TiBrClI2 [Cmmm] (1 + 1 superlattice) was studied in PET-OMat-S+D3(BJ) (machine-learned potential), where its volume equals 30.5 Å³/atom.
Pb$_{2}$CdHgS$_{3}$Se [No. 160] (1/1 superlattice) was studied in r2SCAN+rVV10 (remark: doubtful: it includes the strain energy of another functional's geometry), where its energy of formation equals -0.56 eV/atom.
Within HSE12s+SOC, Hf$_{2}$Ti$_{2}$In$_{2}$AlGa [No. 25] (1/1 superlattice) is found to have a density of states within about 0.4 eV of the Fermi level of 0.532 states/eV per atom.
Within MACE-MPA-0 (machine-learned potential), zinc-blende boron monophosphide is found to have a volume of 11.6 Å³/atom. In experiments on BP (F-43m), the volume is 11.68 Å³/atom (diffraction).
MgGa2Se4 [P-42m] was studied in DFT (r2SCAN), where its volume equals 25.4 Å³/atom.
ScWFe [No. 74] was studied in PBEsol+DMFT, where its largest lasting moment of a d shell in the paramagnet equals 0.440 μB, its largest instantaneous moment of a d shell equals 1.829 μB and its mass enhancement of the quasiparticles equals 1.406.
Within hybrid DFT (HSE06), MgY3Al2 [P4/mmm] is found to have a density of states within about 0.4 eV of the Fermi level of 0.424 states/eV per atom.
Within rMS-RPBEl, K$_{2}$TiCl$_{5}$ [No. 123] is found to have a net moment of 0.12 μB/atom.
Ti$_{2}$RuIr [No. 225] was studied in optB86b-vdW, where its calculated band gap equals 0.00 eV.
Within DFT (r2SCAN), ZrTiNb$_{4}$Cd$_{2}$ [No. 47] (2/2 superlattice) is found to have a density of 8.119 g/cm³, a mean distance to the nearest neighbour of 2.692 Å, a lattice constant a of 5.265 Å, a lattice constant b of 5.297 Å, a lattice constant c of 10.79 Å and a mean distance from Ti to its 14 nearest neighbours of 3.065 Å.
Within PET-OMat-S (machine-learned potential), Cr$_{4}$CoRh [No. 51] (2/2 superlattice) is found to have a volume of 12.0 Å³/atom.
Within DFT (PBEsol), Ba2PtCu [R3m] is found to have a density of states within about 0.4 eV of the Fermi level of 0.735 states/eV per atom.